Calculated properties

Calculations on the (11-20) surface of MgSiN2 in P3m1 (7.8 Å film) with HSE06@PBE yield a calculated electronic band gap of 3.0 eV. As measured, bulk MgSiN2 (wurtzite-type superstructure, orthorhombic, Pna21) has a band gap of 5.6 eV (powder, X-ray absorption and emission spectroscopy).